DFT results

r²SCAN gives tetragonal Hf$_4$N$_5$ (I4/m, tetragonal) a net magnetization of 0.00 μB/atom.
DD-r²SCANH with spin-orbit coupling gives orthorhombic Ca$_2$SnO$_4$ (Pbam, orthorhombic) a calculated E$_g$ of 5.74 eV. Measurements on it find a band gap of 5.05 eV.
r²SCAN gives the (10-11) surface of Ba2BiNbO6 (R-3) an E$_{surf}$ of 0.61 J m⁻².
ensemble Monte Carlo (on r²SCAN's valleys corrected by HSE06) predicts that tetragonal MgHgCd$_2$Se$_4$ (I$\bar{4}$2m, tetragonal) has an electron v$_{avg}$ from x = 0 to 50 nm under an applied field of 100 kV/cm of 3.27 10⁷ cm/s and an electron drift velocity under an applied field of 100 kV/cm of 0.88 10⁷ cm/s.
r²SCAN+rVV10 predicts that monoclinic SmCuS$_2$ (P2$_1$/c, monoclinic) has a volume per atom of 19.1 Å^3/atom. In the lab, SmCuS2 (P21/c) shows a volume of 19.29 Å³/atom (diffraction).
r²SCAN+rVV10 predicts that the (121) surface of Ag2BeSiS4 (I-4) has an E$_{surf}$ of 0.69 J m⁻².
r²SCAN predicts that the (301) tetragonal Nb$_4$Co$_4$Si$_7$ surface (I4/mmm, tetragonal) (no spin) has a work function φ of 4.65 eV.
r²SCAN gives the (10$\bar{1}$) monoclinic Sr$_2$SiO$_4$ surface an E$_{surf}$ of 0.90 J m⁻².